{"formula": "rhombohedral GeS4Sc2", "sg": "No. 160", "xc": "r²SCAN+rVV10", "lowest optical phonon at the zone centre (negative if imaginary) [cm⁻¹]": 34.53}
{"formula": "cubic lithium potassium mercury telluride (LiKHgTe)", "sg": "No. 216", "xc": "PET-OMat-S (machine-learned potential)", "lowest optical phonon at the zone centre (negative if imaginary) [cm⁻¹]": 43.84}
{"formula": "cubic Cl2Mg3Te2", "sg": "No. 199", "xc": "PET-MAD-S 1.6 (machine-learned potential)", "lowest optical phonon at the zone centre (negative if imaginary) [cm⁻¹]": 42.57}
{"formula": "monoclinic ordered In0.5Ga0.5I3", "sg": "No. 5", "case": "on the lattice of InGaAt6", "xc": "r²SCAN+D3(BJ)", "lowest optical phonon at the zone centre (negative if imaginary) [cm⁻¹]": 40.70}
{"formula": "27R-SiC", "sg": "R3m", "case": "-3% uniaxial strain along [1-100]", "xc": "r2SCAN", "lowest optical phonon at the zone centre (negative if imaginary) [cm⁻¹]": 101.4}
{"formula": "orthorhombic ordered Cd0.25Zn0.75O", "sg": "No. 38", "xc": "PET-OMat-S+D3(BJ) (machine-learned potential)", "lowest optical phonon at the zone centre (negative if imaginary) [cm⁻¹]": 34.83, "mean lattice thermal conductivity at 300 K [W/(m K)]": 7.139, "mean lattice thermal conductivity at 300 K with a single isotope of each element [W/(m K)]": 7.364}
{"formula": "orthorhombic cobalt nitride (Co2N)", "sg": "No. 58", "case": "+2.4% biaxial strain in the (001) plane", "xc": "PET-OMAD-S (machine-learned potential)", "lowest optical phonon at the zone centre (negative if imaginary) [cm⁻¹]": 154.8}
{"formula": "HfRh2Pt", "sg": "P4/mmm", "case": "on the lattice of HfRh2Ni", "xc": "HSE12", "lowest optical phonon at the zone centre (negative if imaginary) [cm⁻¹]": 150.4}
{"formula": "FrNaHgS2", "sg": "I-4m2", "xc": "PBEsol", "lowest optical phonon at the zone centre (negative if imaginary) [cm⁻¹]": 35.88}
{"formula": "hexagonal aluminum nitride (AlN)", "sg": "No. 194", "xc": "HSE06", "lowest optical phonon at the zone centre (negative if imaginary) [cm⁻¹]": 203.7}
{"formula": "rhombohedral BaO3Si", "sg": "No. 166", "case": "-4.5% uniaxial strain along [1-100], other dimensions held", "xc": "r2SCAN", "lowest optical phonon at the zone centre (negative if imaginary) [cm⁻¹]": 118.1, "mean electronic relative permittivity": 3.694, "long-wavelength refractive index (mean over directions)": 1.922, "measured": "unstrained BaO3Si (P212121): refractive index = 1.67"}
{"formula": "cubic AsB", "sg": "No. 216", "case": "+3% uniaxial strain along [001]", "xc": "PBEsol+D3", "lowest optical phonon at the zone centre (negative if imaginary) [cm⁻¹]": 683.4}
{"formula": "MgZnO2", "sg": "P63mc", "case": "at 3 GPa", "xc": "PBEsol", "lowest optical phonon at the zone centre (negative if imaginary) [cm⁻¹]": 76.01, "mean lattice thermal conductivity at 300 K [W/(m K)]": 36.96, "lattice thermal conductivity across the c axis at 300 K [W/(m K)]": 43.11, "lattice thermal conductivity along the c axis at 300 K [W/(m K)]": 24.66, "mean lattice thermal conductivity at 300 K with a single isotope of each element [W/(m K)]": 40.41}
{"formula": "hexagonal zirconium sulfide (ZrS2)", "sg": "No. 186", "case": "+1% uniaxial strain along [11-20]", "xc": "r²SCAN+D3(BJ)", "lowest optical phonon at the zone centre (negative if imaginary) [cm⁻¹]": 23.48}
{"formula": "trigonal CsIO6Pt", "sg": "No. 149", "xc": "PBEsol", "lowest optical phonon at the zone centre (negative if imaginary) [cm⁻¹]": 50.48, "mean electronic relative permittivity": 4.168, "long-wavelength refractive index (mean over directions)": 2.042, "birefringence (extraordinary less ordinary index)": -0.553}
{"formula": "ordered chalcopyrite P2SnZn", "xc": "r2SCAN", "lowest optical phonon at the zone centre (negative if imaginary) [cm⁻¹]": 86.20, "mean lattice thermal conductivity at 300 K [W/(m K)]": 37.66, "lattice thermal conductivity across the c axis at 300 K [W/(m K)]": 37.09, "lattice thermal conductivity along the c axis at 300 K [W/(m K)]": 38.81, "mean lattice thermal conductivity at 300 K with a single isotope of each element [W/(m K)]": 43.22, "measured": "thermal conductivity = 4.2 W/(m K) (polycrystal, 300 K, flash thermal diffusivity)"}
{"formula": "tetragonal intermetallic NiCu2", "sg": "No. 139", "xc": "vdW-DF-C09", "lowest optical phonon at the zone centre (negative if imaginary) [cm⁻¹]": 179.1}
{"formula": "Heusler Co2FeGe", "case": "+1.6% uniaxial strain along [111], other dimensions held", "xc": "MACE-MPA-0 (machine-learned potential)", "lowest optical phonon at the zone centre (negative if imaginary) [cm⁻¹]": 175.1}
{"formula": "trigonal AsCaMoO6", "sg": "No. 149", "xc": "PBEsol", "remark": "doubtful", "lowest optical phonon at the zone centre (negative if imaginary) [cm⁻¹]": 97.95}
{"formula": "triclinic ClITe", "sg": "No. 1", "xc": "r²SCAN+D3(BJ)", "lowest optical phonon at the zone centre (negative if imaginary) [cm⁻¹]": 21.64}
{"formula": "triclinic barium silver oxide (BaAgO4)", "sg": "No. 2", "xc": "HSE06", "lowest optical phonon at the zone centre (negative if imaginary) [cm⁻¹]": 59.24}
{"formula": "Ni3Al", "sg": "Fm-3m", "xc": "rev-vdW-DF2", "lowest optical phonon at the zone centre (negative if imaginary) [cm⁻¹]": 184.7}
{"formula": "monoclinic BrI", "sg": "No. 14", "xc": "MACE-MPA-0+D3(BJ) (machine-learned potential)", "lowest optical phonon at the zone centre (negative if imaginary) [cm⁻¹]": 15.89}
{"formula": "Ba2TlVO6", "sg": "I4/m", "case": "on the lattice of Ba2TlNbO6", "xc": "SevenNet-0 (machine-learned potential)", "lowest optical phonon at the zone centre (negative if imaginary) [cm⁻¹]": -86.08}